Computed values

Crystal	Space group	Case	Functional	Remark	Result	measured
TaNbN2	Ama2	+1.6% biaxial strain in the (100) plane	GGA-PBE	-	volume 11 Å³ per atom	-
Cd2SeTe	R3m	-	Stillinger-Weber (force field)	-	volume 31 Å³ per atom	-
MnMg₃O₄	Pm-3m	-	GGA-PBEsol	-	formation energy -2.4 eV per atom	-
Al₂CuNi	P4/mmm	-	GGA-PBEsol	-	formation energy -0.5 eV per atom	-
2H-gallium(III) antimonide	-	-	GGA-PBE	-	volume 30 Å³ per atom	-
Al₆AgNi	P-6m2	-	GGA-PBE	-	lattice constant a 4.347 Å; lattice constant c 8.108 Å; density 4.110 g/cm³; mean distance to the nearest neighbour 2.544 Å	-
NiPdGe₂	Pmn2₁	under biaxial strain of -1.2% in the (001) plane	GGA-PBEsol	-	lattice constant a 3.476 Å; lattice constant b 5.470 Å; lattice constant c 6.067 Å; density 8.935 g/cm³; mean distance to the nearest neighbour 2.402 Å; shortest distance from Ge to its first shell of neighbours 2.391 Å	-
SnAlAg	I4mm	lattice parameters set to AgInSn values	GGA-PBEsol	doubtful	density of states within about 0.2 eV of the Fermi level 0.449 states/eV per atom; mean Fermi velocity 10.33 10⁵ m/s	-
antiperovskite AlFe₃C	-	-	TPSS	-	magnetic moment 0.7 μB per atom	-
CuMg₂PAs	P3m1	-	PET-OMAD-S (machine-learned potential)	without LO-TO splitting	highest zone-center phonon 368 cm⁻¹	-
In₄AsN₃	Cm	-	r²SCAN	-	volume 18 Å³ per atom	-
Cu₅Mo₂Ti₃	P3m1	external pressure of 10 GPa	EAM (force field)	-	volume 14 Å³ per atom	-
Cu₃Pd₃Ge₂	R-3m	external pressure of 4 GPa	r²SCAN	-	volume 13 Å³ per atom	-
TiP (titanium(III) phosphide)	P6₃/mmc	-	rSCAN	doubtful: it includes the strain energy of another functional's geometry	formation energy -1.3 eV per atom	formation enthalpy = -282.8 kJ/mol (298 K)
SnZrBa₂O₆	Fm-3m	-	rigid-ion Morse (force field)	without LO-TO splitting	highest zone-center phonon 875 cm⁻¹	-
Cd₂Mg₂Te₃Se	C2	under biaxial strain of -0.5% in the (001) plane	GGA-PBEsol	-	lattice constant a 14.13 Å; lattice constant b 6.313 Å; lattice constant c 6.383 Å; density 4.789 g/cm³; mean distance to the nearest neighbour 2.674 Å; shortest distance from Se to its first shell of neighbours 2.575 Å	-
2H-silver nickel oxide	P6₃/mmc	-	LDA	-	density of states within about 0.2 eV of the Fermi level 0.591 states/eV per atom; spin polarisation near the Fermi level 54.76 %; largest spin moment on one atom 0.492 μB	AgNiO2 (2H delafossite, charge-ordered tripled cell, P6322): ordered moment = 1.552 μB (for Ni, 4 K, neutron powder diffraction)
MoSe₂ (molybdenum(IV) selenide)	-	freestanding sheet, ε_biax = +1% in plane	GGA-PBEsol	without LO-TO splitting	highest zone-center phonon 354 cm⁻¹	-
AlRuTaTi	P4mm	-	PET-OMat-S (machine-learned potential)	-	elastic constant C44 80.12 GPa; Poisson's ratio (Hill average) 0.317; longitudinal speed of sound in a polycrystal 5.102 km/s; transverse speed of sound in a polycrystal 2.642 km/s; elastic Debye temperature 349.4 K	-
Na2IrO3	C2/m	-4.5% biaxial strain in the (001) plane	GGA-PBE	-	lattice constant a 5.290 Å; lattice constant b 9.140 Å; lattice constant c 5.782 Å; density 7.147 g/cm³; mean distance to the nearest neighbour 2.125 Å; shortest distance from Na to its first shell of neighbours 2.238 Å	Na2IrO3 (monoclinic honeycomb, C2/m): a = 5.427, b = 9.395, c = 5.614 Å (single crystal, x-ray diffraction, on the paper's own axes)
K4AgAuBi2	C2/m	-0.5% biaxial strain in the (100) plane	r²SCAN	-	volume 35 Å³ per atom	-
ordered GaTe₀.₅S₀.₅	R-3m	-	GGA-PBEsol	-	density of states within about 0.2 eV of the Fermi level 0.405 states/eV per atom; mean Fermi velocity 8.895 10⁵ m/s	-
CdIn2Se4	I-42m	+1.2% biaxial strain in the (001) plane	MACE-MPA-0 (machine-learned potential)	-	energy relative to the unstrained cell 1.076 meV/atom; mean in-plane stress, positive in tension 0.467 GPa	-
PtW	Pmma	-	LDA	-	formation energy -0.3 eV per atom	-